Computed values

According to PBEsol+D3(BJ), BaAgSb (No. 194) has a calculated VBM–CBM gap of 0.00 eV.

At the mBEEF level, Ag4InGa (No. 12) (2 + 2 superlattice) shows a calculated VBM–CBM gap of 0.00 eV.

At the r²SCAN+D4 level, MgSiAsP (No. 81) (2 + 2 superlattice) shows a calculated VBM–CBM gap of 1.52 eV.

According to r2SCAN, MoAs (No. 187) has a calculated VBM–CBM gap of 0.00 eV.

According to HSE06, TiMoS2TeSe (No. 156) (1 + 1 superlattice) has a calculated VBM–CBM gap of 0.00 eV.

According to PBEsol, CsRbCu2SSe (Amm2) (1 + 1 superlattice) has a calculated VBM–CBM gap of 1.43 eV.

According to r2SCAN, Co2Ir2Rh (P4/n) (2 + 2 superlattice) has a calculated VBM–CBM gap of 0.00 eV.

At the r2SCAN level, Ti2HfTaC2N2 (Cm) (1 + 1 superlattice) shows a calculated VBM–CBM gap of 0.00 eV.

According to HSE06, Zr2InGa (No. 65) has a calculated VBM–CBM gap of 0.00 eV.

According to PBEsol0, LaAgO3 (No. 40) has a calculated VBM–CBM gap of 3.41 eV.

At the r²SCAN+rVV10 level, ZrWSe4 (R3m) (2 + 2 superlattice) shows a calculated VBM–CBM gap of 0.00 eV.

According to QSGW, La2Se3 (No. 11) has a calculated VBM–CBM gap of 1.77 eV. As measured, La2Se3 (I-43d) has a band gap of 2.3 eV.

According to HSE06, Na4SiGeO6 (No. 8) (2 + 2 superlattice) has a calculated VBM–CBM gap of 5.13 eV.

At the r²SCAN-L level, Rh2PtTi2Al2 (No. 11) (2 + 2 superlattice) (remark: doubtful: the gap is so narrow that the bands may be crossed or inverted) shows a calculated VBM–CBM gap of 0.10 eV.

According to r²SCAN+SOC, Hf2ZrTaW4Si4 (Amm2) (1 + 1 superlattice) has a calculated VBM–CBM gap of 0.00 eV.

At the PBEsol level, Zn2SiGeP2Sb2 (No. 1) (3 + 3 superlattice) shows a calculated VBM–CBM gap of 0.69 eV.

At the LDA level, Hf2C (No. 164) shows a calculated VBM–CBM gap of 0.00 eV.

According to B3PW91, Ag2SiSSe2 (No. 36) has a calculated VBM–CBM gap of 2.10 eV.

According to PBEsol, hexagonal NbB2 has a calculated VBM–CBM gap of 0.00 eV. Experiment gives NbB2 (P6/mmm) a band gap of 0 eV (a metal, no gap).

According to r2SCAN, TaIr2Co (No. 40) has a calculated VBM–CBM gap of 0.00 eV.

At the HSE06 level, Rb4CuAgP2 (No. 12) (1 + 1 superlattice) shows a calculated VBM–CBM gap of 1.85 eV.

At the optB86b-vdW level, TlInSn2Bi2 (No. 6) (1 + 1 superlattice) shows a calculated VBM–CBM gap of 0.00 eV.

According to HSE06, RhAl2 (No. 225) has a calculated VBM–CBM gap of 0.00 eV.

According to HSE06, A15 Nb3Sn (Pm-3n) has a calculated VBM–CBM gap of 0.00 eV. Experiment gives Nb3Sn (Pm-3n) a band gap of 0 eV (A15, a metal, no gap).

According to PBEsol, Ru3AsP (P-3m1) (2 + 2 superlattice) has a calculated VBM–CBM gap of 0.00 eV.

According to DD-RSH-CAM, NaNbO3 (No. 99) has a calculated VBM–CBM gap of 4.10 eV. Experiment gives NaNbO3 (Pbcm) a band gap of 3.4 eV (approximate typical value).

At the N12-SX level, Pd2B (No. 58) shows a calculated VBM–CBM gap of 0.00 eV.

According to r2SCAN, TiRh4ZnCdAl (P4/mmm) (3 + 3 superlattice) has a calculated VBM–CBM gap of 0.00 eV.

According to HSE06, 2H-AuAlO2 (No. 194) has a calculated VBM–CBM gap of 0.82 eV.

At the CAM-B3LYP level, ZnCd5S2Te4 (P3m1) shows a calculated VBM–CBM gap of 3.49 eV.

At the LDA level, Au (No. 191) shows a calculated VBM–CBM gap of 0.00 eV. In experiments on Au (Fm-3m), the band gap is 0 eV (a metal, no gap).

According to r2SCAN, VPd2 (Immm) has a calculated VBM–CBM gap of 0.00 eV.